L12 Cu3Al by r2SCAN → formation energy -0.2 eV per atom [experiment: Cu3Al (phase not stated): formation enthalpy = -16.8 kcal/mol, or -0.182 eV/atom (298 K)]
TlCuTe (P4/nmm) by PBE → density 7.94 g/cm³, energy above competing phases 53 meV/atom, cohesive energy 2.78 eV/atom
SrMn3O6 (C2) by r2SCAN → density 4.36 g/cm³, cohesive energy 5.18 eV/atom
ThCr2Si2-type SrPd2Sb2 (I4/mmm) by r2SCAN+rVV10 → volume 23 Å³ per atom
Ba2SiS4 (Pnma) by r2SCANh → calculated band gap 3.8 eV
Cs2O (P42/nmc) by PBE → volume 34 Å³ per atom [experiment: Cs2O (R-3m): volume = 33.10 Å³/atom (diffraction)]
Ta5Ga3 (I4/mcm) by r2SCAN → shear modulus 90.6 GPa, Young's modulus 235 GPa
CeCo5P3 (Cmcm) by r2SCAN → net magnetic moment 0.1 μB per atom
KAgS (P4/nmm) by r2SCAN → density 4.20 g/cm³, energy above competing phases 41 meV/atom, cohesive energy 2.99 eV/atom
NiBi3 (Pnma), compare: mixture by LDA → calculated band gap in LDA 0.00 eV [experiment: band gap = 0 eV (orthorhombic, a metal, no gap)]
SrPtSn2Sb (I4mm) by r2SCAN → formation energy -0.7 eV per atom
BaBeGe2S6 (C2) by r2SCANh → net magnetic moment 0.0 μB per atom
Mn2PdBi2 (P63mc) by r2SCAN → density 9.19 g/cm³, energy above competing phases 56 meV/atom, cohesive energy 3.20 eV/atom, states at Fermi level 0.27 per eV per atom
Na2CrO4 (Cmcm) by r2SCAN+rVV10 → formation energy -2.1 eV per atom [experiment: formation enthalpy = -317.6 kcal/mol (298 K)]
Nd3MnAlS7 (P63) by r2SCAN → density 4.60 g/cm³, energy above competing phases -12 meV/atom
RbTl2SbF6 (Fm-3m) by r2SCAN+rVV10 → volume 21 Å³ per atom